GaAl2N3 (Cm) was studied in HSE06@PBE, where its theoretical widest gap in the density of states around EF equals 4.407 eV and its theoretical HOMO-LUMO energy gap ΔEHL equals 4.407 eV. In the lab, GaAl2N3 (alloy, P63mc) shows a band gap of 4.87 eV (film, optical transmittance and reflectance).
Within PBE+D2, an As substitutional on S in Nb2SSe3 (P3m1) (on 1 of 4 sublattice sites) is found to have a density of states within about 0.4 eV of the Fermi energy of 0.658 states/eV per atom.
TiWN2 (Imm2) was studied in r²SCAN, where its density of states within about 0.4 eV of the Fermi energy equals 0.068 states/eV per atom.
Within DFT-LDA, a 2D sheet of Mg3CuCl8 (P2/m) (1L) is found to have a density of states within about 0.2 eV of the Fermi energy of 0.563 states/eV per atom, a degree of spin polarisation around EF of -20.32 % and a highest spin magnetic moment among all atomic sites of 0.100 Bohr magnetons.
A 2D sheet of GeSb2SeTe3 (R3m) (1L) was studied in r2SCAN+rVV10 (remark: doubtful: it includes the strain energy of another functional's geometry), where its E_form equals -0.10 eV/atom.
Zn substituting for Ga (site 3 of 4) in Ga4Se3S (P3m1) (1 in 16) was studied in PBE+D3 (remark: doubtful: it includes the strain energy of another functional's geometry), where its substitution energy equals 0.60 eV.
A Ni substitutional on Si in LuRu2Si2 (I4/mmm) (on 1 of 10 sublattice sites) was studied in GGA-PBE, where its unit-cell parameter a equals 4.144 angstrom, its length of lattice vector c equals 9.492 angstrom, its average of the 5 shortest interatomic distances from the doping site equals 2.431 angstrom and its relative variation of the volume per atom equals -0.494 %.
Ti3Cr2N5 (C2/m) was studied in optB86b-vdW, where its net magnetization equals 0.37 μB per atom.
Within DFT-LDA, the (100) surface of MoSi2-type FeAl2 (I4/mmm) (8.9 Å film) (remark: doubtful) is found to have a work function Φ of 4.20 eV.
Within DFT-LDA, the (110) surface of TiW6 (C2/m) (4.3 Å film) is found to have a work function Φ of 4.31 eV.
Within DFT-LDA, the (11-20) surface of InGaP2 (R-3m) (5.7 Å film) (remark: doubtful: it includes the strain energy of another functional's geometry) is found to have a specific surface energy of 0.95 J m-2.
Within r²SCAN, the (001) surface of Co2GeSi (P21) (4.5 Å film) is found to have a mean nearest-neighbour distance of 2.274 angstrom, an extent of the slab's atomic coordinates along the surface normal of 3.691 angstrom and a separation of the closest pair of atoms of 2.203 angstrom.
A sheet of Mo2SSe3 (Cm) (3 layers) was studied in DFT-LDA, where its hole eff. mass (directional harmonic avg.) equals 0.956 mₑ.
Within GGA-PBEsol, the (010) face of In2Al2N3P (Cm) (7.0 Å thick film) is found to have a specific surface energy of 1.03 J m-2.
Within GGA-PBEsol, the neutral Al vacancy (next to 6 Al and 6 Ni) in Ni2Al5 (P63/mmc) (calculated in a cell of 28 atoms) is found to have a density of states within about 0.4 eV of the Fermi energy of 0.355 states/eV per atom.
The (10-10) face of HfTi2N3 (P-3m1) (5.4 Å thick film) was studied in GGA-PBE, where its specific surface energy equals 2.58 J m-2.
The neutral O vacancy (site 3 of 4) in HfWO4 (P21) (vs. pure elements, 24 atoms/cell) was studied in WC (remark: doubtful: it includes the strain energy of another functional's geometry), where its defect formation enthalpy ΔHf equals 5.50 eV.
Within GGA-PBEsol, the neutral Sr vacancy in SrTiGeO5 (P21/c) (calculated in a cell of 32 atoms) (remark: doubtful) is found to have a total spin magnetic moment of the cell of 0.000 Bohr magnetons and a highest spin magnetic moment among all atomic sites of 0.499 Bohr magnetons.
AgCl (P63mc) was studied in SevenNet-l3i5 (machine-learned potential), where its E_form equals -0.48 eV/atom. Experimentally, AgCl (Fm-3m) has a formation enthalpy of -127 kJ/mol (298.15 K).
V4Fe4Bi3As (P-43m) was studied in GGA-PBEsol, where its E_form equals 0.03 eV/atom.
The neutral O vacancy (site 4 of 4) in CdZn3O4 (P3m1) (vs. pure elements, 32 atoms/cell) was studied in GGA-PBE, where its defect formation enthalpy ΔHf equals 3.79 eV.
Al3InN4 (P3m1) was studied in GGA-PBE, where its calculated density equals 4.379 g/cm^3, its mean nearest-neighbour distance equals 1.929 angstrom, its unit-cell parameter a equals 3.233 angstrom, its length of lattice vector c equals 10.55 angstrom, its average distance between Al and its 4 nearest neighbours equals 1.939 angstrom and its average distance between In and its 4 nearest neighbours equals 2.113 angstrom.
A neutral O interstitial in TaNbW2Se8 (Pmm2) (24-atom cell, from the pure elements) was studied in PBE+D3(BJ), where its defect formation enthalpy ΔHf equals -1.08 eV.
Within r²SCAN, the (11-20) face of TlAlPAs (P3m1) (10.3 Å thick film) (remark: doubtful: it includes the strain energy of another functional's geometry) is found to have a specific surface energy of 0.43 J m-2.